4H diamond (carbon) (P63/mmc, #194) was studied in DFT-LDA, where its calculated smallest valence-to-conduction band gap at the same k-point equals 5.349 eV. In experiments on C (diamond, Fd-3m), the smallest direct gap is 7.4 eV (300 K).
Within DFT-LDA, MgZn2O3 (C2/m, #12) (uniaxial strain ∥ [100]: -0.8%) is found to have a calculated smallest valence-to-conduction band gap at the same k-point of 1.803 eV. Measurements on MgZn2O3 (alloy, P63mc) find a band gap of 3.99 eV (film, optical transmission).
Within GW (G₀W₀@PBE), AlBN2 (P3m1) (-2% biaxial strain in the (0001) plane) is found to have a calculated smallest valence-to-conduction band gap at the same k-point of 6.207 eV.
BeHg3Zn2Te6 (Cm, #8) was studied in r²SCAN, where its calculated smallest valence-to-conduction band gap at the same k-point equals 0.520 eV.